When Na2PtH4 (space group I4/mmm) is calculated with HSE06, the calculated direct band gap is 3.24 eV.
We ran HSE06 on Mg3TeO6 (space group R3) and found that its calculated direct band gap is 5.15 eV.
When HgCd3Se4 (space group C2/m) is calculated with HSE06, the calculated direct band gap is 2.23 eV.
When chalcopyrite ZnSiAs2 is calculated with HSE06, the calculated direct band gap is 1.78 eV, the density ρ is 4.66 g/cm3 and the energy relative to competing phases is -101 meV/atom. In the lab, it shows a smallest direct gap of 2.13 eV (300 K, A transition, electroreflectance) and a density of 4.715 g/cm³ (chalcopyrite, X-ray).
We ran HSE06 on Ca2MnZnSb2F2 (space group R3m) and found that its calculated direct band gap is 1.21 eV.
When Tl2HgSnS4 (space group I-42m) is calculated with HSE06, the calculated direct band gap is 1.50 eV.
We ran HSE06 on Cs2SrSnBr6 (space group I4/m) and found that its calculated direct band gap is 4.00 eV.
We ran r2SCAN+rVV10 on CsNa2As (space group Fm-3m) and found that its calculated direct band gap is 1.28 eV.
When NbO2(ClO2) (space group P21) is calculated with HSE06, the calculated direct band gap is 3.73 eV.
We ran HSE06+D3 on CsSn2Br5 (space group I4/mcm) and found that its calculated direct band gap is 3.28 eV, its density ρ is 4.89 g/cm3 and its energy relative to competing phases is -21 meV/atom. Experiment gives CsSn2Br5 (I4/mcm) an optical gap of 3.3 eV (powder, diffuse reflectance).
We ran HSE06 on TaI3F6 (space group C2) and found that its calculated direct band gap is 2.15 eV.
We ran r2SCAN+rVV10 on Na2LiAuTe2 (space group Pmc21) and found that its calculated direct band gap is 1.17 eV.
We ran HSE06 on Mo2Sb3O9(BO3) (space group P1) and found that its calculated direct band gap is 3.16 eV.
When Rb2PtH2I2 (space group Pmm2) is calculated with HSE06, the calculated direct band gap is 3.72 eV.
When LiGeTaO5 (space group Cc) is calculated with r²SCAN, the calculated direct band gap is 4.44 eV.
We ran r²SCAN on CsY(SO3)2 (space group Pa-3) and found that its calculated direct band gap is 4.53 eV.
When LiGaSi2N4 (space group Pc) is calculated with HSE06, the calculated direct band gap is 5.58 eV.
We ran HSE06 on Tl2IBr (space group Amm2) and found that its calculated direct band gap is 2.54 eV.
We ran HSE06 on K6SrO4 (space group P-43m) and found that its calculated direct band gap is 3.09 eV.
When Na4Te3 (space group R-3m) is calculated with HSE06, the calculated direct band gap is 1.52 eV.
When CsNbO3 (space group Pm-3m) is calculated with HSE06, the calculated direct band gap is 2.48 eV.
When K2HfAs6O12 (space group P21/c) is calculated with HSE06, the calculated direct band gap is 4.52 eV and the calculated Eg (with SOC) is 4.49 eV.
We ran HSE06 on CoSc3O6 (space group R3) and found that its calculated direct band gap is 4.42 eV.
When KMg2Zn2P3 (space group R-3m) is calculated with HSE06, the calculated direct band gap is 0.94 eV.